According to DFT-PBE, beta-sodium disulfide (+1% biaxial strain parallel to (0001)) has a volume per atom of 23 Å3/atom. In experiments on unstrained NaS (R-3m), the volume is 26.23 Å³/atom (diffraction).
According to PET-OMat-S (machine-learned potential), Cs<sub>4</sub>Cr<sub>2</sub>S<sub>5</sub> (space group Cm, no. 8) has a volume per atom of 42 Å3/atom.
At the PET-OMat-S+D3(BJ) (machine-learned potential) level, YSc<sub>2</sub>In<sub>3</sub>N<sub>6</sub> (space group Cm, no. 8) shows a volume per atom of 13 Å3/atom.
At the PET-OMat-S (machine-learned potential) level, Heusler LiNi<sub>2</sub>Sn shows a volume per atom of 13 Å3/atom. In experiments on it, the volume is 13.25 Å³/atom (diffraction).
At the MACE-MPA-0 (machine-learned potential) level, Li<sub>6</sub>CaCl<sub>8</sub> (space group Fm-3m, no. 225) shows a volume per atom of 19 Å3/atom.
According to DFT-PBE, TiFe<sub>2</sub>Rh<sub>2</sub>Pt<sub>3</sub> (space group Ibam, no. 72) has a volume per atom of 14 Å3/atom.
At the SevenNet-l3i5 (machine-learned potential) level, Cs2RbCl3 (space group I4/mmm) shows a volume per atom of 43 Å3/atom.
At the MACE-MPA-0 (machine-learned potential) level, rutile MgF2 (space group P42/mnm) (at 2.5 GPa) shows a volume per atom of 11 Å3/atom. Experiment gives MgF2 (P42/mnm) at ambient pressure a volume of 10.87 Å³/atom (diffraction).
At the Tersoff (force field) level, 4H-silicon carbide (uniaxial [11-20] strain of +2%) shows a volume per atom of 10 Å3/atom. In experiments on unstrained SiC (R3m), the volume is 10.33 Å³/atom (diffraction).
According to TPSS, ordered PbZr<sub>0.5</sub>Ti<sub>0.5</sub>O<sub>3</sub> (space group Fm-3m, no. 225) has a volume per atom of 13 Å3/atom.
At the revPBE level, AuScO2 (space group P63/mmc) (+3% biaxial strain in the (0001) plane) shows a volume per atom of 15 Å3/atom.
According to DFT-PBEsol, rock-salt sodium chloride (uniaxial [111] strain of +1.5%) has a volume per atom of 22 Å3/atom. As measured, unstrained NaCl (Fm-3m) has a volume of 22.42 Å³/atom (295 K, diffraction).
According to DFT-r2SCAN, HgBi<sub>2</sub>O<sub>6</sub> (space group P4<sub>2</sub>/mnm, no. 136) has a volume per atom of 14 Å3/atom.
At the PBE+D3(BJ) level, zirconium tribromide (ZrBr<sub>3</sub>) (space group P6<sub>3</sub>/mcm, no. 193) (+1.6% biaxial strain parallel to (11-20)) shows a volume per atom of 31 Å3/atom.
At the MACE-MPA-0 (machine-learned potential) level, ordered Mg<sub>0.1</sub>Cd<sub>0.1</sub>Zn<sub>0.8</sub>O (space group P3m1, no. 156) shows a volume per atom of 13 Å3/atom.
At the TPSS level, strontium oxide (SrO) (space group P6<sub>3</sub>/mmc, no. 194) (wurtzite-type initial configuration) shows a volume per atom of 21 Å3/atom. Measurements on SrO (Fm-3m) find a volume of 14.99 Å³/atom (diffraction).
At the DFT-r2SCAN level, NaCa<sub>2</sub>Nb<sub>3</sub>O<sub>10</sub> (space group P4/mmm, no. 123) shows a volume per atom of 14 Å3/atom.
According to DFT-PBEsol, Ca<sub>6</sub>CP<sub>2</sub>Te (space group P4/mmm, no. 123) has a volume per atom of 29 Å3/atom.
At the DFT-PBE level, ZrNb<sub>2</sub>N<sub>3</sub> (space group Immm, no. 71) (-2.4% biaxial strain parallel to (100)) shows a volume per atom of 11 Å3/atom.
According to MACE-MPA-0+D3(BJ) (machine-learned potential), ordered In<sub>0.5</sub>Ga<sub>0.5</sub>P (space group Pmn2<sub>1</sub>, no. 31) (uniaxial [100] strain of -1%) has a volume per atom of 23 Å3/atom.
According to DFT-r2SCAN, α-beryllium oxide (+2.4% biaxial strain parallel to (10-10)) has a volume per atom of 7 Å3/atom. When unstrained BeO (P63mc) is measured, the volume is 6.90 Å³/atom (diffraction).
At the DFT (LDA) level, MoPt2-type VPt<sub>2</sub> (space group Immm, no. 71) (+2.4% biaxial strain parallel to (100)) shows a volume per atom of 14 Å3/atom. Experiment gives unstrained VPt2 (Immm) a volume of 14.39 Å³/atom (diffraction).
According to SCAN, zinc-blende aluminum arsenide (uniaxial [001] strain of -1.2%) has a volume per atom of 23 Å3/atom. Measurements on unstrained AlAs (F-43m) find a volume of 22.67 Å³/atom (diffraction).
At the PET-OMAD-S (machine-learned potential) level, Cd<sub>3</sub>Be<sub>3</sub>SSe<sub>5</sub> (space group P3m1, no. 156) shows a volume per atom of 22 Å3/atom.